Calculated properties

cubic boron phosphide, uniaxial ε_[111] = -1.5%, ε⊥ = 0 by GLLB-SC -> calculated VBM–CBM gap 1.64 eV [observed: unstrained BP (F-43m): band gap = 2.0 eV (298 K)]
ordered InSb0.8As0.2 [#44] by PBEsol -> calculated VBM–CBM gap 0.00 eV
4H-silicon carbide by HSE06@PBE -> calculated VBM–CBM gap 3.18 eV [observed: band gap = 3.26 eV (4H, below 5 K)]
ScSi2TaO8 [#119], (110) biaxial strain, ε∥ = +1.5%, ε⊥ = 0 by r2SCANh -> calculated VBM–CBM gap 4.88 eV
Ge2SiN4 [#6], applied [001]–[010] shear of +2.4% by PBE -> calculated VBM–CBM gap 3.02 eV
antimony triiodide [#173], under uniaxial strain of -3.6% in the [11-20] direction by HSE06@PBE -> calculated VBM–CBM gap 2.11 eV [observed: unstrained SbI3 (R-3): band gap = 2.2 eV]
ordered In0.5Ga0.5O [#160] by PBE+D2 -> calculated VBM–CBM gap 0.19 eV
CuAu-ordered InGaSb2 [P-4m2], +1.8% shear strain between [110] and [001] by PBE -> calculated VBM–CBM gap 0.00 eV [observed: unstrained Ga0.5In0.5Sb (alloy, F-43m): band gap = 0.43 eV]
Ba2ScNbO6 [P4/mmm], on the lattice of Ba2YNbO6 by PBE -> calculated VBM–CBM gap 0.63 eV
trigonal Te [P3121] by HSE06@PBE -> calculated VBM–CBM gap 0.54 eV [observed: band gap = 0.33 eV]
Zn4KAs3 [#123] by HSE06 -> calculated VBM–CBM gap 0.80 eV
ordered Ga0.5Al0.5N [#187] by PBE0@PBE -> calculated VBM–CBM gap 3.49 eV
MgCrO4 [I41/amd] by HSE06 -> calculated VBM–CBM gap 3.16 eV
rutile titania by PW91 -> calculated VBM–CBM gap 1.88 eV [observed: band gap = 3.0 eV (rutile, bulk)]
Ti3CN [R-3], on the lattice of Zr3CN by PBEsol -> calculated VBM–CBM gap 0.00 eV
HgLi3 [#225], (110) in-plane biaxial strain of +0.8% by revPBE+D3(BJ) -> calculated VBM–CBM gap 0.00 eV
Mg4STe3 [P-4m2], +0.75% biaxial strain in the (001) plane by PBEsol -> calculated VBM–CBM gap 2.11 eV
Ca3PSb [#25] by PBEsol -> calculated VBM–CBM gap 0.26 eV
rock-salt lead(II) telluride [#225] by GW (G0W0 from PBE) -> calculated VBM–CBM gap 1.06 eV [observed: band gap = 0.3 eV (298 K)]
B2 potassium iodide by GW (G0W0 from PBEsol) -> calculated VBM–CBM gap 5.31 eV [observed: KI (rocksalt, Fm-3m): band gap = 6.0 eV]
ordered GaP0.5Sb0.5 [#115] by PBE0 -> calculated VBM–CBM gap 1.57 eV
SnTiBa2O6 [#139], lattice parameters set to Sr2TiSnO6 values by LDA -> calculated VBM–CBM gap 3.32 eV
ordered Ga0.5Al0.5P0.5Sb0.5 [#25] by PW91 -> calculated VBM–CBM gap 0.26 eV
CuY2S4 [#139] by r2SCAN -> calculated VBM–CBM gap 0.00 eV
PtSn3Se8 [#164], (0001) in-plane biaxial strain of -2% by LDA -> calculated VBM–CBM gap 0.00 eV
Cd2Sn2S3Te [Pmmm], at 3 GPa by WC -> calculated VBM–CBM gap 0.00 eV
ordered In0.5Ga0.5N [#156] by vdW-DF -> calculated VBM–CBM gap 0.20 eV [observed: In0.5Ga0.5N (alloy, wurtzite, P63mc): band gap = 1.75 eV (film, 295 K, optical absorption)]
ordered MoSe1.5Te0.5 [#156], 4 GPa by rev-vdW-DF2 -> calculated VBM–CBM gap 0.41 eV [observed: MoSe1.5Te0.5 (alloy, P63/mmc): optical gap = 1.42 eV (1 layer, photoluminescence peak)]
InSc5N6 [#10], uniaxial ε_[010] = +2%, ε⊥ = 0 by PBEsol0 -> calculated VBM–CBM gap 2.17 eV
ordered Zn0.5Hg0.5Se0.5Te0.5 [#160] by mBJ -> calculated VBM–CBM gap 0.48 eV
Ni4Pt3 [#8], magnetic moments reversed on every other (010) plane by PBE -> calculated VBM–CBM gap 0.00 eV
BiAuTe2 [#156] by LDA -> calculated VBM–CBM gap 0.00 eV